TiWPt2Al4 intermetallic in #25, -1% equibiaxial strain in (001); DFT (r2SCAN); unit-cell edge length a 3.825 Å; b-axis length 3.976 Å; cell parameter along the c axis 7.882 Å; mass density 10.11 g/cm³; average nearest-neighbour interatomic distance 2.653 Å; minimum first-shell coordination distance d_min of Pt 2.609 Å
LaPd2Zn2 intermetallic in #139; DFT-LDA; density of states N(E) averaged over approximately EF ± 0.2 eV 0.481 states/eV per atom
AgCdPS4 in I-4; DFT (r2SCAN); unit-cell edge length a 5.994 Å; cell parameter along the c axis 9.520 Å; mass density 3.685 g/cm³; average nearest-neighbour interatomic distance 2.190 Å
cesium manganese fluoride Cs2MnF4 in #139; vdW-DF; formation energy per atom -3.0 eV/atom
tantalum vanadium zirconium selenide TaVZr2Se8 in #2; SCAN+rVV10; density of states N(E) averaged over approximately EF ± 0.4 eV 0.332 states/eV per atom; electron spin polarization in an energy window around EF 69.95 %; largest local magnetic moment (spin contribution) 1.890 μB
Na3RbK2Bi2 intermetallic in #156; DFT (r2SCAN); mass density 3.407 g/cm³; average nearest-neighbour interatomic distance 3.308 Å; unit-cell edge length a 6.013 Å; cell parameter along the c axis 10.13 Å; ⟨d⟩ from the Na site to its 11 NNs 3.749 Å
MnFeIn intermetallic in #62; DFT (r2SCAN); formation energy per atom 0.1 eV/atom
Cd7S3Te4 in R3m; hybrid DFT (HSE06); computed direct gap Eg,dir 0.876 eV
Mn2Pt3Au3 in Pmmm; SOGGA11; total magnetic moment per atom 1.1 μB per atom
Ag2In4BiSbSe4 in #21; hybrid DFT (HSE06); formation energy per atom -0.4 eV/atom
barium titanium oxide BaTi2O5 in #62, uniaxial strain ∥ [010]: -0.8%; DFT (PBEsol); volume per atom 14 Å³/atom; vs measured: unstrained BaTi2O5 (C2): volume = 12.70 Å³/atom (293 K, diffraction)
YZn2Tl intermetallic in #63; PET-OMAD-S (machine-learned potential); formation energy per atom -0.3 eV/atom
BeAs2 in C2/c; MACE-MPA-0 (machine-learned potential); volume per atom 19 Å³/atom
cobalt phosphide Co2P in #225; DFT (PBEsol); formation energy per atom -0.7 eV/atom; vs measured: Co2P (Pnma): formation enthalpy = -46.9 kcal/mol (298 K)
strontium lead hydride Sr3PbH2 in #63; hybrid DFT (HSE06); unit-cell edge length a 9.589 Å; b-axis length 12.38 Å; cell parameter along the c axis 5.575 Å; mass density 4.738 g/cm³; average nearest-neighbour interatomic distance 2.610 Å
LaFeO3 in Imma, +0.8% biaxial strain in the (001) plane; DFT (PBEsol) (remark: doubtful); volume per atom 11 Å³/atom; vs measured: unstrained LaFeO3 (Pnma): volume = 12.14 Å³/atom (275 K, diffraction)